Computed values

With r2SCAN+rVV10, we obtain for the (310) surface of MgCd4S5 [I-4] an E<sub>surf</sub> of 0.8 J/m2.
With DFT-r2SCAN, we obtain for the erbium nickel aluminum germanide Er<sub>5</sub>Ni<sub>3</sub>Al<sub>3</sub>Ge<sub>4</sub> [Pmmn] a ratio of the second-largest to the largest principal plasma energy of 0.70, a flat-surface solar absorptance of 48 %, a daylight transmittance at a film thickness of 10 nm of 24 %, a Q<sub>LSP</sub> (−ε′/ε″) at 633 nm of 0.00, a reflectance (633 nm) of 53 % and a polarization-dependent reflectance difference (633 nm) of 4 points.
Calculations on the strontium neodymium oxide SrNd<sub>2</sub>O<sub>4</sub> [Fd-3m] with DFT-r2SCAN yield an atomic volume of 19 Å^3/atom.
With r2SCAN+rVV10, we obtain for the titanium nickel boride Ti<sub>2</sub>NiB<sub>2</sub> [Cmmm] an electron mean free path–resistivity product λρ_0 of 11.0 10⁻¹⁶ Ω m², a ρ<sub>0λ</sub> along the optimal transport axis of 8.0 10⁻¹⁶ Ω m², a ρλ figure of merit along the least favorable axis of 28.4 10⁻¹⁶ Ω m² and a current spin polarisation (positive for majority spin) of 0.00 %.
Calculations on the (110) surface of AgZn2GaSe4 [I-42m] with r2SCAN+rVV10 yield an E<sub>surf</sub> of 0.5 J/m2.
With G0W0@HSE06 with spin-orbit coupling, we obtain for chalcopyrite MgSnSb<sub>2</sub> a signed inversion gap at the G0W0 level (negative when bands are inverted) of 1.01 eV and a class margin from G₀W₀ quasiparticle energies of 1.01 eV.
With DFT-r2SCAN, we obtain for the (041) facet of thulium tantalum boride TmTaB<sub>4</sub> [Pbam] a work function of 4.0 eV.
With DFT-r2SCAN, we obtain for the Mn-Co-Al compound Mn<sub>2</sub>Co<sub>3</sub>Al [P-3m1] a ρ of 7.63 g/cm³, an energy above the convex hull of competing phases of 38 meV atom⁻¹, an energy of cohesion of 4.31 eV per atom and a total density of states (TDOS) at E<sub>F</sub> of 0.82 per eV per atom.
Calculations on the BaBS<sub>3</sub> (102) surface [P2<sub>1</sub>/c] with DFT-r2SCAN yield an E<sub>surf</sub> of 0.3 J/m2.
Calculations on potassium dimolybdate (K<sub>2</sub>Mo<sub>2</sub>O<sub>7</sub>) [P-1] with Meep, on r2SCAN with the gap of HSE06 yield a zone efficiency of a planar lens at 532 nm of 24.2 %.
With r2SCAN+U, we obtain for lithium nickel oxide (LiNiO<sub>2</sub>) [C2/m] an E<sub>form</sub> of -1.5 eV per atom. As measured, LiNiO2 (R-3m) has a formation enthalpy of -593.2 kJ/mol (powder, 298 K, high-temperature oxide melt drop solution calorimetry).
With r2SCAN+rVV10, we obtain for the (11-23) surface of RbIn2As2 [P63/mmc] an E<sub>surf</sub> of 0.5 J/m2.
Calculations on Sb<sub>2</sub>TeS<sub>2</sub> [C2/m] with Boltzmann equation in r2SCAN+rVV10 yield a relative coherence contribution to the lattice thermal conductivity at 300 K (BTE, r2SCAN) of 19.03 %, a mean relative spectral width of the phonon modes at 300 K from Boltzmann transport theory at the r²SCAN level of 7.98 % and a BTE-calculated mean phonon thermal conductivity κ<sub>ph</sub> at 300 K using the r²SCAN functional of 1.04 W m-1 K-1.
Calculations on MgAl<sub>2</sub>SiN<sub>4</sub> [I-42m] with DFT-r2SCAN (remark: without LO-TO splitting) yield a maximum zone-center phonon frequency (no LO-TO splitting) of 815 cm-1.
Calculations on D022 NbAl3 [I4/mmm] with DFT-r2SCAN yield an atomic volume of 16 Å^3/atom.
Calculations on aluminum vanadate (AlVO<sub>4</sub>) [P-1] with DFT-HSE06 yield a calculated smallest direct band-gap energy E<sub>g</sub>,dir of 4.76 eV.
Calculations on the Sc-Ga-Sn compound Sc<sub>2</sub>GaSn<sub>3</sub> [I4<sub>1</sub>/amd] with DFT-r2SCAN yield a modulus of rigidity of 46 GPa and a modulus of elasticity of 113 GPa.
With DFT-r2SCAN, we obtain for the strontium yttrium scandium telluride SrYScTe<sub>4</sub> [Pnma] a net spin moment of 0.0 μB per atom.
With DFT-r2SCAN, we obtain for the (001) surface of LiHfAu4 [C2/m] an E<sub>surf</sub> of 0.9 J/m2.
With strained cells' stresses (r2SCAN), we obtain for Ga2GeTe [I-42d] a longitudinal (P-wave) modulus fed into AMSET of 98 GPa.
Calculations on the aluminum bismuth arsenide Al<sub>2</sub>BiAs [I-42d] with r2SCAN+rVV10 yield a ρ of 5.23 g/cm³ and an energy of cohesion of 3.53 eV per atom.
Calculations on ordered Mg<sub>0.5</sub>Zn<sub>0.5</sub>S [Pna2<sub>1</sub>] with DFT-HSE06 yield a calculated band gap E<sub>g</sub> of 4.0 eV.
With DFT-r2SCAN, we obtain for ZrTi3 [P6/mmm] a bulk modulus K of 99 GPa.
Calculations on the copper indium selenide CuIn<sub>5</sub>Se<sub>8</sub> [P-42m] with DFT-r2SCAN yield a net spin moment of 0.0 μB per atom.
With DFT-r2SCAN, we obtain for the (130) facet of yttrium scandium oxide YSc<sub>2</sub>O<sub>4</sub> [Cmcm] a work function of 2.6 eV.
With DFT-HSE06, we obtain for Cu2ZnSiTe2S2 [P1] a calculated band gap E<sub>g</sub> of 2.0 eV.
With DFT-HSE06, we obtain for Pr2MoB2O9 [P-1] (remark: 4f levels left out) a calculated band gap E<sub>g</sub> of 4.6 eV.
With DFT-r2SCAN, we obtain for YNi3Si2 [P6/mmm] a modulus of rigidity of 84 GPa and a modulus of elasticity of 216 GPa.
With r2SCAN+U, we obtain for the calcium vanadium oxide Ca<sub>2</sub>VO<sub>3</sub> [P-3m1] a calculated band gap E<sub>g</sub> of 2.3 eV.
Calculations on Pb3CdNb2O9 [Cm] with HSE06, on the structure from r2SCAN yield an optical dielectric constant ε<sub>∞</sub> calculated with HSE06 of 5.17.
With rev-vdW-DF2, we obtain for the niobium nitride Nb<sub>3</sub>N<sub>2</sub> [Immm] a net spin moment of 0.0 μB per atom.
Calculations on SnSb<sub>2</sub>Te<sub>3</sub> [P3m1] with DFT-r2SCAN yield an E<sub>form</sub> of -0.2 eV per atom.